Relaxed structures from a DFT study of Se on O's site in YOF (R-3m)

They can include metastable forms and reference structures, such as a clean host or a free molecule. Learned potentials proposed many of the starting structures, and made any amorphous part.

A periodic cell (F22O21SeY22, charge +5, atomic moments summing to 0.8 μB), relaxed in r2SCAN with forces of up to 0.12 eV/Å left:
66
Lattice="7.5924 -6.5752 0 -7.5924 -2.1917 6.2998 -1.8981 -7.6711 -6.2998" pbc="T T T"
F -0.317 -8.62 -5.366
Y 3.603 -12.933 -4.918
Y 1.856 -9.828 -4.52
O 1.997 -14.238 -3.996
O -0.042 -11.035 -3.974
O 3.737 -10.986 -3.99
O 1.917 -7.661 -4.038
Se -3.483 -8.674 -3.191
O -3.204 -6.955 -2.773
O -1.918 -9.318 -2.665
O 5.715 -9.859 -2.359
O -0.032 -6.626 -2.376
O 0.016 -13.212 -2.267
O -5.736 -9.905 -2.3
O 1.909 -9.835 -2.27
Y 0.018 -4.391 -1.853
Y 1.945 -7.657 -1.754
Y 5.713 -7.665 -1.797
Y 0.15 -11.06 -1.715
Y 3.848 -10.803 -1.74
Y -5.852 -7.769 -1.655
Y -3.987 -11.103 -1.559
Y -1.604 -7.525 -1.266
F 2.168 -12.194 -0.96
F -1.904 -11.866 -0.848
F 0.065 -2.302 -0.805
F -7.591 -8.814 -0.677
F 3.87 -8.743 -0.664
F -2.025 -5.452 -0.695
F 1.855 -5.52 -0.74
F -5.872 -11.966 -0.579
F -0.003 -8.876 -0.642
F -3.666 -8.719 -0.62
F 6.003 -7.515 0.537
F 0.122 -11.092 0.582
F -5.681 -7.665 0.639
F -0.049 -4.552 0.59
F 3.672 -4.339 0.617
F -1.91 -14.407 0.747
F -3.817 -11.032 0.703
F 1.905 -7.68 0.689
F -3.791 -4.346 0.709
F -1.823 -7.618 0.88
Y 0.095 -2.525 1.391
Y -1.868 -12.054 1.698
Y -3.76 -8.797 1.745
Y 3.687 -8.828 1.671
Y -7.438 -8.688 1.668
Y 1.879 -5.559 1.731
Y -5.661 -5.488 1.706
Y 0.021 -8.784 1.784
Y -1.942 -5.476 1.819
O -1.851 -9.902 2.22
O -7.574 -6.582 2.233
O 1.89 -9.871 2.288
O -3.8 -6.602 2.263
O -0.007 -6.547 2.342
O -1.825 -3.202 2.346
O -5.7 -5.492 3.935
O -3.784 -8.805 3.982
O -0.003 -8.755 4.016
O -1.992 -5.448 4.049
Y -3.888 -6.624 4.501
Y -0.03 -6.579 4.545
Y -5.752 -3.318 4.525
F -1.958 -7.594 5.482

A periodic cell (F22O21SeY22, charge +4), relaxed in r2SCAN with forces of up to 0.29 eV/Å left:
66
Lattice="7.5924 -6.5752 0 -7.5924 -2.1917 6.2998 -1.8981 -7.6711 -6.2998" pbc="T T T"
F 0.041 -8.695 -5.561
Y 3.37 -12.598 -5.248
Y -1.666 -9.925 -4.463
Y 1.912 -9.598 -4.449
O 3.723 -10.901 -4.038
O 2.12 -14.013 -3.87
O 0.196 -10.949 -3.928
O 1.859 -7.502 -3.843
Se -3.316 -7.613 -3.483
O -1.428 -7.633 -3.53
O 5.709 -9.798 -2.285
O 0.104 -13.141 -2.158
O -5.594 -9.829 -2.213
O 2.038 -9.789 -2.193
O -1.693 -9.908 -2.121
O -3.531 -6.641 -2.001
Y -3.664 -10.899 -1.676
Y 3.897 -10.894 -1.678
Y 5.787 -7.603 -1.724
F 0.344 -6.396 -1.736
Y -0.018 -4.162 -1.68
Y 0.177 -10.971 -1.618
Y -5.659 -7.685 -1.561
Y 2.155 -7.708 -1.589
Y -1.618 -7.821 -1.283
F 2.075 -12.048 -0.663
F -1.875 -12.106 -0.559
F -7.509 -8.72 -0.613
F -3.618 -8.749 -0.554
F 3.954 -8.718 -0.62
F -1.74 -5.433 -0.644
F 0.027 -2.158 -0.59
F -5.565 -12.191 -0.5
F 0.248 -8.736 -0.512
F 3.224 -4.856 0.15
F 5.768 -7.375 0.597
F -1.977 -14.395 0.712
F 0.087 -10.97 0.745
F -5.624 -7.632 0.729
F 2.13 -7.449 0.733
F 0.285 -4.4 0.67
F -3.67 -4.275 0.703
F -3.788 -10.852 0.8
F -1.747 -7.628 0.886
Y -7.507 -8.636 1.647
Y -5.633 -5.403 1.742
Y -1.78 -5.379 1.728
Y -1.863 -11.986 1.758
Y -3.73 -8.71 1.815
Y 3.948 -8.726 1.79
Y 0.125 -8.749 1.871
Y 1.938 -5.471 1.931
O -3.72 -6.478 2.194
O -1.809 -9.818 2.33
O 2.047 -9.799 2.324
O -1.712 -3.185 2.271
O -7.579 -6.585 2.367
O 0.093 -6.541 2.364
O -5.669 -5.443 4.034
O -1.809 -5.336 3.963
O 0.134 -8.751 4.09
O -3.756 -8.673 4.058
Y -3.71 -6.409 4.345
Y 0.081 -6.514 4.577
Y -5.597 -3.258 4.618
F -1.869 -7.51 5.29

A periodic cell (F22O21SeY22, charge +3, atomic moments summing to 0.9 μB), relaxed in r2SCAN with forces of up to 0.13 eV/Å left:
66
Lattice="7.5924 -6.5752 0 -7.5924 -2.1917 6.2998 -1.8981 -7.6711 -6.2998" pbc="T T T"
F -0.302 -8.576 -5.353
Y 3.518 -13.025 -4.872
Y 1.876 -9.814 -4.554
O 3.738 -10.948 -4.052
O 0.025 -10.988 -4.01
Se -1.946 -6.12 -3.122
O -3.67 -6.657 -2.5
O -1.875 -9.782 -2.367
O -0.059 -6.664 -2.407
O 0.01 -13.171 -2.313
O -5.652 -9.831 -2.33
O 1.941 -9.816 -2.271
O 5.706 -9.801 -2.265
Y -5.7 -7.678 -1.824
Y -3.818 -10.959 -1.724
Y 0.057 -11.004 -1.75
Y 3.827 -10.855 -1.698
Y 1.953 -7.668 -1.719
Y 5.74 -7.649 -1.746
Y 0.006 -4.328 -1.748
Y -1.837 -7.951 -1.263
F 2.006 -12.089 -0.829
F -7.471 -8.781 -0.753
F 1.819 -5.506 -0.754
F -1.868 -11.991 -0.72
F 0.038 -2.207 -0.678
F -5.821 -11.906 -0.599
F -3.799 -8.754 -0.641
F 0.063 -8.806 -0.616
F 3.905 -8.678 -0.623
F -1.985 -5.609 -0.512
F -1.891 -14.308 0.522
F -5.604 -7.6 0.605
F 3.682 -4.31 0.577
F -3.767 -10.953 0.685
F 0.071 -10.988 0.662
F 1.905 -7.679 0.677
F -0.015 -4.402 0.652
F -3.836 -4.328 0.665
F -1.864 -7.751 0.89
F -1.59 -0.906 0.895
Y -7.322 -8.66 1.485
Y -1.887 -12.031 1.704
Y 3.813 -8.768 1.735
Y 1.835 -5.503 1.7
Y -5.664 -5.434 1.703
Y 0.008 -2.376 1.686
Y -3.751 -8.791 1.794
Y 0.065 -8.781 1.806
Y -1.933 -5.478 1.782
O 3.767 -6.528 2.21
O -1.845 -9.897 2.31
O -5.662 -9.826 2.264
O 1.943 -9.842 2.322
O -7.565 -6.59 2.25
O -3.813 -6.571 2.281
O -0.022 -6.558 2.288
O -1.894 -3.306 2.286
O -3.797 -8.775 4.007
O 0.031 -8.736 4.039
O -5.724 -5.46 3.975
O -1.951 -5.445 4.065
Y -3.854 -6.559 4.51
Y -0.014 -6.537 4.535
Y -5.686 -3.27 4.542
F -1.982 -7.669 5.52

A periodic cell (F22O21SeY22, charge +2), relaxed in r2SCAN with forces of up to 0.32 eV/Å left:
66
Lattice="7.5924 -6.5752 0 -7.5924 -2.1917 6.2998 -1.8981 -7.6711 -6.2998" pbc="T T T"
F 0.221 -8.808 -5.684
Y 3.417 -12.994 -4.582
Y 1.896 -9.759 -4.508
Se -1.844 -7.571 -4.189
O 3.754 -10.944 -4.041
O 0.086 -11.027 -3.945
O 1.94 -7.567 -3.878
O -0.721 -6.813 -2.912
O -5.612 -9.894 -2.259
O -1.871 -9.89 -2.263
O 5.686 -9.868 -2.284
O -0.006 -13.153 -2.22
O 1.959 -9.885 -2.248
O -3.829 -6.587 -2.244
O 3.908 -6.595 -2.16
Y -3.761 -11.018 -1.678
Y 0.038 -10.962 -1.668
Y 3.837 -11.009 -1.71
Y -5.674 -7.681 -1.721
Y -0.006 -4.26 -1.745
Y 2.087 -7.797 -1.623
Y 5.784 -7.672 -1.647
Y -2.048 -7.798 -1.434
F 1.484 -5.751 -1.125
F -1.908 -11.949 -0.653
F -7.462 -8.77 -0.7
F 0.032 -8.589 -0.717
F -1.761 -5.576 -0.678
F -5.527 -12.143 -0.601
F 1.902 -12.016 -0.643
F -3.816 -8.856 -0.595
F 3.882 -8.801 -0.605
F 0.007 -2.264 -0.592
F 3.499 -4.577 0.544
F -1.599 -13.995 0.601
F -5.465 -7.56 0.638
F 0.035 -10.881 0.702
F 1.964 -7.652 0.702
F 0.099 -4.517 0.679
F -3.707 -4.432 0.68
F -3.766 -10.914 0.824
F -1.896 -7.734 0.794
F 5.775 -7.635 0.803
Y -7.228 -8.504 1.504
Y -1.868 -12.031 1.745
Y 0.071 -8.794 1.822
Y 3.88 -8.796 1.792
Y -1.881 -5.555 1.783
Y 1.839 -5.568 1.848
Y -5.587 -5.395 1.771
Y 0.06 -2.538 1.775
Y -3.697 -8.794 1.879
O 1.983 -9.833 2.317
O -7.437 -6.493 2.342
O -1.856 -3.397 2.322
O -1.812 -9.862 2.388
O -3.766 -6.591 2.35
O -0.002 -6.637 2.354
O 3.718 -6.616 2.357
O -1.86 -5.528 4.036
O 0.076 -8.791 4.109
O -5.637 -5.432 4.088
Y -3.761 -6.563 4.576
Y 0.012 -6.583 4.642
Y -5.601 -3.287 4.621
F -1.839 -7.594 5.762

A periodic cell (F22O21SeY22, charge +2), relaxed in r2SCAN with forces of up to 0.38 eV/Å left:
66
Lattice="7.5924 -6.5752 0 -7.5924 -2.1917 6.2998 -1.8981 -7.6711 -6.2998" pbc="T T T"
F -0.242 -8.646 -5.364
Y 3.396 -12.855 -4.874
Y 1.781 -9.762 -4.557
O -0.031 -11.064 -4.026
O 3.672 -10.88 -4.031
Se -2.149 -7.565 -4.018
O -3.342 -6.838 -2.76
O -5.683 -9.846 -2.352
O -0.022 -13.223 -2.272
O -1.86 -9.904 -2.263
O 5.707 -9.894 -2.32
O 1.831 -9.83 -2.316
O 0.029 -6.593 -2.256
Y 0.012 -11.025 -1.751
Y 3.809 -10.861 -1.781
Y -5.726 -7.743 -1.796
Y 0.004 -4.4 -1.757
Y -3.804 -10.954 -1.708
Y 1.927 -7.665 -1.724
Y 5.714 -7.706 -1.743
Y -1.71 -7.787 -1.417
F 2.178 -12.203 -1.005
F 3.735 -8.828 -0.783
F -1.904 -12.003 -0.718
F -3.777 -8.659 -0.7
F -2.067 -5.583 -0.688
F 1.892 -5.508 -0.704
F 0.05 -2.266 -0.653
F -5.797 -11.845 -0.604
F -7.521 -8.801 -0.647
F 0.068 -8.814 -0.575
F 5.555 -7.839 0.54
F 3.59 -4.201 0.517
F -1.958 -14.093 0.577
F 0.131 -11.067 0.591
F -5.657 -7.576 0.618
F -0.088 -4.528 0.627
F -3.777 -10.918 0.669
F 1.924 -7.687 0.7
F -3.848 -4.35 0.672
F -1.86 -7.713 0.792
Y -1.89 -12.055 1.688
Y -3.736 -8.8 1.739
Y 3.804 -8.77 1.705
Y -7.361 -8.597 1.696
Y 1.805 -5.555 1.727
Y -5.664 -5.436 1.734
Y -0.042 -2.507 1.703
Y 0.04 -8.793 1.802
Y -1.963 -5.522 1.765
O 3.757 -6.487 2.245
O -1.836 -9.906 2.263
O 1.904 -9.856 2.327
O -5.647 -9.801 2.271
O -3.819 -6.602 2.262
O -0.051 -6.598 2.317
O -7.562 -6.531 2.291
O -1.931 -3.366 2.312
O -3.764 -8.791 3.986
O -5.694 -5.473 3.986
O -0.001 -8.772 4.065
O -1.962 -5.474 4.056
Y -3.852 -6.598 4.488
Y -0.034 -6.569 4.583
Y -5.701 -3.285 4.568
F -1.974 -7.679 5.565

A periodic cell (F22O21SeY22, charge -3, atomic moments summing to 0.6 μB), relaxed in r2SCAN with forces of up to 0.31 eV/Å left:
66
Lattice="7.5924 -6.5752 0 -7.5924 -2.1917 6.2998 -1.8981 -7.6711 -6.2998" pbc="T T T"
F 0.068 -9.318 -5.812
Y 3.479 -13.04 -4.612
Y 1.901 -9.829 -4.603
Se -1.816 -7.664 -4.493
O 3.765 -10.934 -4.054
O 0.163 -11.084 -3.938
O 5.641 -9.859 -2.313
O -5.66 -9.833 -2.346
O -1.854 -9.786 -2.295
O 1.871 -9.803 -2.332
O -3.847 -6.548 -2.322
O 0.004 -13.233 -2.153
O -0.101 -6.542 -2.218
Y -3.738 -10.956 -1.815
Y 1.886 -7.538 -1.81
Y 0.106 -4.367 -1.79
Y -0.005 -10.958 -1.72
Y 3.759 -10.916 -1.75
Y -5.678 -7.676 -1.719
Y 5.733 -7.693 -1.689
Y -1.925 -7.637 -1.701
F -5.493 -11.989 -0.723
F 1.887 -11.973 -0.715
F -1.946 -11.884 -0.706
F -3.798 -8.769 -0.703
F 3.688 -8.827 -0.743
F 0.001 -8.716 -0.682
F -1.991 -5.453 -0.664
F 1.919 -5.492 -0.613
F -0.206 -2.306 -0.576
F -7.342 -8.862 -0.496
F -1.653 -13.911 0.537
F 5.256 -7.503 0.534
F -0.004 -10.892 0.641
F -5.519 -7.485 0.597
F 0.028 -4.554 0.574
F 3.701 -4.329 0.601
F -3.755 -10.87 0.73
F -1.913 -7.675 0.662
F 1.88 -7.667 0.671
F -3.849 -4.346 0.681
Y -1.939 -11.968 1.726
Y 0.001 -8.803 1.744
Y 3.742 -8.744 1.689
Y -3.822 -8.673 1.824
Y -7.215 -8.379 1.833
Y -5.614 -5.465 1.845
Y -1.827 -5.455 1.752
Y 1.776 -5.532 1.835
Y 0.105 -2.62 1.773
O -5.682 -9.905 2.193
O -1.979 -3.244 2.19
O -1.87 -9.805 2.327
O 1.885 -9.823 2.318
O -0.036 -6.698 2.303
O -3.659 -6.474 2.267
O 3.663 -6.541 2.342
O -7.621 -6.281 2.3
O -1.928 -5.482 4.004
O -3.674 -8.797 4.078
O 0.031 -8.748 4.106
O -5.657 -5.294 4.129
Y -3.887 -6.599 4.511
Y -0.062 -6.502 4.595
Y -5.641 -3.19 4.626
F -1.88 -7.505 5.67

A periodic cell (F22O21SeY22, charge -4), relaxed in r2SCAN with forces of up to 0.28 eV/Å left:
66
Lattice="7.5924 -6.5752 0 -7.5924 -2.1917 6.2998 -1.8981 -7.6711 -6.2998" pbc="T T T"
F 0.04 -9.416 -5.825
Y 3.525 -13.037 -4.641
Y 1.904 -9.855 -4.608
Se -1.794 -7.734 -4.491
O 1.924 -7.742 -4.105
O 0.238 -11.13 -3.95
O 3.754 -10.94 -4.024
O -5.65 -9.839 -2.37
O 5.644 -9.882 -2.311
O -1.835 -9.774 -2.259
O 1.866 -9.82 -2.322
O -3.816 -6.558 -2.327
O -0.089 -6.571 -2.207
O 0.044 -13.325 -2.099
Y -3.688 -11.008 -1.857
Y 1.891 -7.581 -1.796
Y 0.097 -4.392 -1.79
Y -0.045 -11.042 -1.748
Y 3.749 -10.933 -1.741
Y -5.636 -7.71 -1.732
Y -1.917 -7.656 -1.686
Y 5.758 -7.697 -1.682
F 1.899 -12.006 -0.719
F -5.505 -11.92 -0.725
F -1.933 -11.921 -0.659
F -3.797 -8.795 -0.701
F 3.683 -8.846 -0.734
F 0.016 -8.739 -0.65
F -1.971 -5.463 -0.659
F 1.94 -5.526 -0.595
F -0.241 -2.363 -0.557
F -7.309 -8.92 -0.447
F 5.258 -7.521 0.529
F 3.781 -4.301 0.545
F -1.877 -13.975 0.551
F 0.008 -10.944 0.643
F -5.519 -7.514 0.598
F 0.047 -4.607 0.561
F -3.733 -10.888 0.734
F -1.928 -7.706 0.655
F 1.886 -7.688 0.693
F -3.849 -4.373 0.673
Y -1.952 -11.998 1.739
Y 0.017 -8.86 1.743
Y 3.749 -8.747 1.69
Y -3.814 -8.698 1.816
Y -7.203 -8.428 1.846
Y -5.613 -5.501 1.837
Y -1.797 -5.459 1.782
Y 0.123 -2.703 1.808
Y 1.735 -5.56 1.892
O -1.993 -3.244 2.158
O 1.904 -9.864 2.315
O -1.86 -9.835 2.33
O -0.066 -6.787 2.291
O -3.662 -6.501 2.259
O 3.696 -6.525 2.327
O -7.642 -6.343 2.273
O -2.019 -5.53 4.041
O -3.682 -8.849 4.06
O 0.059 -8.79 4.111
O -5.674 -5.319 4.125
Y -3.917 -6.653 4.502
Y -0.091 -6.463 4.553
Y -5.609 -3.208 4.628
F -1.891 -7.607 5.602

A periodic cell (F22O21SeY22, charge +2), relaxed in r2SCAN with forces of up to 0.30 eV/Å left:
66
Lattice="7.5924 -6.5752 0 -7.5924 -2.1917 6.2998 -1.8981 -7.6711 -6.2998" pbc="T T T"
F 0.177 -8.817 -5.678
Y 3.384 -12.959 -4.592
Y -1.834 -10.164 -4.54
Y 1.884 -9.731 -4.522
Se -1.856 -7.52 -4.195
O 3.744 -10.916 -4.053
O 0.078 -11.001 -3.947
O 1.922 -7.535 -3.885
O -0.74 -6.771 -2.927
O -5.623 -9.87 -2.274
O 1.945 -9.855 -2.262
O -1.875 -9.846 -2.281
O 5.671 -9.837 -2.295
O -3.842 -6.559 -2.258
O -0.021 -13.126 -2.229
Y -3.773 -10.985 -1.692
Y 3.825 -10.973 -1.715
Y 0.028 -10.937 -1.677
Y -5.694 -7.656 -1.727
Y 5.765 -7.637 -1.652
Y -0.019 -4.22 -1.746
Y 2.075 -7.766 -1.632
Y -2.066 -7.766 -1.442
F 1.441 -5.734 -1.128
F 1.894 -11.986 -0.653
F -1.924 -11.905 -0.667
F -7.469 -8.758 -0.711
F 0.019 -8.555 -0.723
F -1.772 -5.539 -0.693
F -5.533 -12.112 -0.603
F -3.83 -8.828 -0.605
F 3.865 -8.777 -0.62
F -0.016 -2.218 -0.604
F 3.469 -4.566 0.525
F -1.567 -13.946 0.586
F -5.467 -7.524 0.633
F 0.024 -10.858 0.695
F 1.955 -7.624 0.696
F 0.088 -4.476 0.671
F -3.713 -4.401 0.674
F -3.782 -10.881 0.819
F -1.907 -7.699 0.791
F 5.735 -7.592 0.781
Y -7.232 -8.458 1.495
Y -1.88 -11.995 1.735
Y 0.055 -8.762 1.807
Y 3.867 -8.766 1.775
Y -1.89 -5.516 1.77
Y 1.822 -5.538 1.836
Y -5.598 -5.361 1.76
Y -3.709 -8.759 1.863
O 1.968 -9.803 2.31
O -3.779 -6.556 2.343
O -0.017 -6.604 2.341
O -1.858 -3.35 2.307
O -1.828 -9.828 2.376
O 3.7 -6.59 2.356
O -7.443 -6.458 2.35
O -1.867 -5.49 4.017
O 0.057 -8.758 4.095
O -3.703 -8.749 4.128
O -5.645 -5.402 4.087
Y 0 -6.552 4.63
Y -3.766 -6.524 4.564
Y -5.621 -3.252 4.614
F -1.843 -7.547 5.75

A periodic cell (F22O21SeY22, charge +4), relaxed in r2SCAN:
66
Lattice="7.5924 -6.5752 0 -7.5924 -2.1917 6.2998 -1.8981 -7.6711 -6.2998" pbc="T T T"
F -0.295 -8.598 -5.377
Y 3.556 -13.076 -4.891
Y -1.883 -10.049 -4.576
Y 1.892 -9.825 -4.534
O 3.818 -11.056 -3.971
O 0.057 -10.974 -3.996
O 1.876 -7.609 -3.985
Se -1.925 -5.884 -3.18
O -3.344 -6.927 -2.599
O -0.461 -6.846 -2.562
O 0.021 -13.166 -2.307
O -5.654 -9.846 -2.326
O -1.868 -9.842 -2.334
O 1.977 -9.811 -2.271
O 5.703 -9.712 -2.28
Y -5.691 -7.692 -1.814
Y 5.753 -7.591 -1.753
Y -3.831 -10.983 -1.726
Y 0.082 -11.013 -1.749
Y 1.978 -7.685 -1.7
Y -0.03 -4.223 -1.672
Y 3.867 -10.771 -1.63
Y -1.881 -8.011 -1.247
F 2.128 -12.131 -0.933
F 1.677 -5.562 -0.86
F -7.454 -8.785 -0.779
F -1.884 -11.963 -0.71
F 0.027 -2.18 -0.668
F -5.818 -11.937 -0.59
F -3.856 -8.786 -0.604
F 0.089 -8.783 -0.614
F 3.898 -8.666 -0.612
F -1.923 -5.543 -0.539
F -1.863 -14.284 0.46
F 0.099 -11.053 0.649
F -5.659 -7.56 0.625
F 3.672 -4.36 0.574
F 1.942 -7.644 0.689
F 0.024 -4.373 0.682
F -3.843 -4.34 0.686
F -3.803 -10.988 0.753
F -1.895 -7.709 0.888
F -1.571 -0.922 0.875
Y -7.372 -8.683 1.438
Y -1.877 -11.949 1.668
Y 1.859 -5.495 1.719
Y -5.673 -5.44 1.742
Y -3.786 -8.765 1.81
Y 3.816 -8.769 1.756
Y 0.078 -8.738 1.799
Y -1.936 -5.478 1.779
O -1.841 -9.846 2.272
O 1.933 -9.843 2.313
O -7.646 -6.659 2.343
O -3.834 -6.566 2.295
O -0.012 -6.538 2.272
O 3.807 -6.517 2.255
O -1.896 -3.305 2.286
O -3.803 -8.769 4.023
O 0.038 -8.715 4.028
O -5.747 -5.447 3.983
O -1.964 -5.453 4.05
Y -3.867 -6.545 4.519
Y -0.015 -6.516 4.519
Y -5.686 -3.259 4.545
F -1.978 -7.648 5.511

A periodic cell (F22O21SeY22, charge +3, atomic moments summing to 0.9 μB), relaxed in r2SCAN with forces of up to 0.37 eV/Å left:
66
Lattice="7.5924 -6.5752 0 -7.5924 -2.1917 6.2998 -1.8981 -7.6711 -6.2998" pbc="T T T"
F -0.255 -8.609 -5.372
Y 3.576 -12.953 -4.895
Y 1.882 -9.805 -4.579
O 0.046 -11.042 -4.059
O 3.741 -10.934 -4.075
Se -3.386 -8.468 -3.231
O -3.514 -6.712 -2.566
O -0.094 -6.67 -2.426
O 0.016 -13.195 -2.3
O 1.902 -9.866 -2.322
O 5.701 -9.888 -2.337
O -1.763 -9.898 -2.236
Y 3.827 -10.908 -1.79
Y 1.944 -7.677 -1.765
Y 5.698 -7.692 -1.793
Y -0.005 -4.415 -1.836
Y 0.094 -11.035 -1.746
Y -3.831 -10.948 -1.678
Y -5.756 -7.745 -1.732
Y -1.666 -7.682 -1.35
F 2.089 -12.145 -0.836
F 3.772 -8.822 -0.753
F 1.807 -5.53 -0.784
F -7.578 -8.764 -0.696
F -1.948 -5.521 -0.693
F 0.049 -2.285 -0.709
F -1.905 -12.208 -0.63
F -5.83 -11.984 -0.613
F 0.113 -8.758 -0.605
F -3.739 -8.66 -0.545
F 5.649 -7.568 0.446
F 3.678 -4.37 0.548
F -3.791 -10.957 0.641
F 0.07 -11.008 0.592
F -5.693 -7.644 0.646
F -0.031 -4.491 0.634
F 1.944 -7.662 0.69
F -3.752 -4.342 0.692
F -1.812 -7.643 0.822
F -1.901 -14.626 0.902
Y 0.141 -2.47 1.538
Y -1.879 -12.047 1.692
Y 3.767 -8.767 1.68
Y -7.422 -8.669 1.651
Y -5.663 -5.457 1.68
Y 1.865 -5.547 1.703
Y -3.75 -8.774 1.753
Y 0.041 -8.794 1.777
Y -1.925 -5.449 1.769
O -1.86 -9.901 2.229
O -7.572 -6.554 2.228
O -3.79 -6.573 2.244
O 1.913 -9.866 2.266
O -5.64 -9.838 2.267
O -0.014 -6.574 2.32
O 3.78 -6.513 2.259
O -1.822 -3.163 2.271
O -5.717 -5.49 3.937
O -3.769 -8.764 4.01
O -0.004 -8.784 4.018
O -1.956 -5.381 3.985
O -3.866 -2.244 4.007
Y -3.848 -6.555 4.483
Y -0.009 -6.577 4.522
Y -5.721 -3.314 4.52
F -1.909 -7.521 5.492

A periodic cell (F22O21SeY22, charge +5, atomic moments summing to 0.8 μB), relaxed in r2SCAN with forces of up to 0.32 eV/Å left:
66
Lattice="7.5924 -6.5752 0 -7.5924 -2.1917 6.2998 -1.8981 -7.6711 -6.2998" pbc="T T T"
F -0.08 -8.662 -5.527
Y 3.634 -13.077 -4.89
Y -1.921 -9.928 -4.517
Y 1.846 -9.837 -4.549
O 1.997 -14.136 -3.983
O 3.756 -11.063 -3.98
O -0.026 -10.956 -4.018
O 1.814 -7.546 -3.902
O -2.104 -7.538 -3.623
Se -1.547 -5.876 -3.144
O 0.018 -13.149 -2.304
O -5.647 -9.794 -2.318
O 1.889 -9.784 -2.302
O -1.904 -9.991 -2.249
O 5.741 -9.888 -2.226
Y -5.709 -7.641 -1.784
O -0.541 -6.331 -1.783
Y -3.857 -11.028 -1.692
Y 0.028 -11.017 -1.721
Y 3.718 -10.79 -1.718
Y 5.755 -7.639 -1.737
F -3.667 -6.548 -1.7
Y 1.979 -7.656 -1.641
Y 0.184 -4.075 -1.581
Y -1.979 -8.101 -1.346
F -7.506 -8.734 -0.847
F 1.819 -5.457 -0.782
F 1.913 -11.973 -0.742
F 3.807 -8.746 -0.661
F -1.917 -12.108 -0.603
F -5.739 -11.974 -0.641
F -3.848 -8.908 -0.562
F 0.025 -8.776 -0.645
F 0.076 -2.089 -0.622
F -3.571 -4.512 0.538
F -1.847 -14.445 0.624
F -5.608 -7.567 0.582
F 3.72 -4.349 0.603
F 1.959 -7.594 0.7
F 5.799 -7.609 0.713
F -0.118 -4.378 0.652
F -3.836 -10.988 0.841
F 0.011 -11.03 0.753
F -1.907 -7.592 0.775
Y -7.289 -8.731 1.303
Y -1.923 -11.944 1.708
Y 3.88 -8.711 1.741
Y 1.881 -5.469 1.74
Y -5.596 -5.414 1.682
Y -3.78 -8.756 1.846
Y 0.082 -8.752 1.769
Y -1.892 -5.477 1.853
O 2.012 -9.833 2.209
O -1.867 -9.844 2.297
O -3.808 -6.575 2.317
O 0.02 -6.556 2.293
O -1.894 -3.285 2.332
O -7.557 -6.702 2.399
O -5.642 -5.371 3.948
O 0.051 -8.762 3.994
O -1.918 -5.489 4.041
O -3.775 -8.788 4.064
Y -3.817 -6.554 4.539
Y 0.003 -6.555 4.524
Y -5.623 -3.227 4.489
F -1.918 -7.657 5.521
